SOGGA predicts that titanium tantalum niobium germanide (Ti3Ta2NbGe4) (Amm2, #38) (-1% biaxial strain in the (001) plane) has a density of states within about 0.2 eV of the Fermi level of 0.346 states/eV per atom.
r²SCAN+rVV10 predicts that C3H3BrN2O3 (P2_1/m, #11) (remark: doubtful) has a hole mass (harmonic mean over directions) of 2.682 m_e.
DFT-PBEsol predicts that BaNiO3-type BaTiSe3 (-2% uniaxial strain along [0001]) has a volume of 24.4 Å³ per atom.
DFT-PBEsol predicts that lutetium tantalum selenide (LuTaSe4) (P2/c, #13) has a mean electron effective mass of 1.29 electron masses.
AM05 predicts that Mo2As2P (Cm, #8) (remark: doubtful: it includes the strain energy of another functional's geometry) has a formation energy of -0.36 eV per atom.
PBEsol+D3 predicts that rubidium lead bromide (Rb2PbBr4) (C2/m, #12) (remark: doubtful: it includes the strain energy of another functional's geometry) has a formation energy of -1.64 eV per atom.
DFT-PBEsol gives barium niobium oxide (BaNb2O6) (Pmma, #51) (-0.8% biaxial strain in the (010) plane) a hole mass (harmonic mean over directions) of 1.915 m_e, an energy relative to the unstrained cell of 2.065 meV/atom and a mean in-plane stress, positive in tension of -2.569 GPa.
vdW-DF-cx gives HfAgZn2 (Fm-3m) (on the lattice of LaAgZn2) a density of states within about 0.2 eV of the Fermi level of 0.520 states/eV per atom, a mean Fermi velocity of 5.234 10⁵ m/s, an elastic constant C11 of 33.70 GPa, an elastic constant C12 of 26.24 GPa and an elastic constant C44 of -18.04 GPa.
LAK predicts that calcium zirconium oxide (Ca2ZrO4) (I4/mmm, #139) (remark: doubtful) has a mean electron effective mass of 0.57 electron masses.
PET-OMAD-S (machine-learned potential) gives PtPdSi (F-43m) a lowest optical phonon at the zone centre (negative if imaginary) of 183.5 cm⁻¹.
DFT-HSE06 predicts that Li9NTe3 (Pm-3m, #221) has a formation energy of -0.92 eV per atom.
PET-OMat-S (machine-learned potential) predicts that WRuNi2 intermetallic (I4/mmm, #139) has a volume of 12.8 Å³ per atom.
DFT-r2SCAN predicts that RhCu2Al4 intermetallic (Cmmm, #65) (+2% biaxial strain in the (001) plane) has a theoretical band gap of 0.00 eV.
HLE17 predicts that CSe2 (P4_2/mnm, #136) (at 2 GPa) (remark: doubtful) has a mean electron effective mass of 1.21 electron masses.
SevenNet-l3i5 (machine-learned potential) predicts that titanium tungsten nitride (TiWN) (P4/nmm, #129) has a formation energy of -1.03 eV per atom.
rev-vdW-DF2 gives CaClI (C2/m, #12) (remark: doubtful) a mean electron effective mass of 0.81 electron masses.
In the lab, TiFe2Ga (Fm-3m) shows a volume of 12.54 Å³/atom (diffraction). DFT-PBEsol predicts that Heusler TiFe2Ga has a volume of 11.9 Å³ per atom.
DFT-HSE06 gives ordered MgZr0.5Ti0.5O3 (R3, #146) (+3% biaxial strain in the (11-20) plane) a theoretical band gap of 5.15 eV.
rMS-RPBEl gives Au2SnBi intermetallic (Pmmn, #59) (remark: doubtful: it includes the strain energy of another functional's geometry) an energy relative to the Cm structure of -3.36 meV/atom.
DFT-r2SCAN gives calcium gallium silicide (Ca3Ga4Si2) (C2/m, #12) (+2% uniaxial strain along [100], other dimensions held) a density of states within about 0.2 eV of the Fermi level of 0.262 states/eV per atom, an energy relative to the unstrained cell of 2.401 meV/atom and a uniaxial stress, positive in tension of 1.862 GPa.
optB86b-vdW predicts that La2AgHg intermetallic (Fm-3m, #225) has a mean Fermi velocity of 3.702 10⁵ m/s.
DFT-PBEsol gives lithium aluminum oxide (LiAlO2) (P6_3/mmc, #194) (at 4 GPa) a mean electron effective mass of 0.48 electron masses.
DFT-HSE06 predicts that Pt2NiSn intermetallic (P4/mmm, #123) has a bulk modulus of 212 GPa.
DFT (LDA) predicts that CrB-type YGe has a density of states within about 0.2 eV of the Fermi level of 0.491 states/eV per atom and a mean Fermi velocity of 4.592 10⁵ m/s.